Ta4AlC3 MAX phase by HSE06, corrected for spin-orbit coupling -> ΔH_f -0.7 eV/atom
monoclinic nickel diphosphide by optB86b-vdW -> ΔH_f -0.4 eV/atom [observed: formation enthalpy -129.3 kJ/mol (298 K, relative to white phosphorus)]
spinel sodium tungstate by PBE -> ΔH_f -2.2 eV/atom [observed: formation enthalpy -1545 kJ/mol (reaction calorimetry)]
rock-salt SrO [Fm-3m] by PBEsol -> ΔH_f -2.8 eV/atom [observed: formation enthalpy -592 kJ/mol (NaCl type, 298 K)]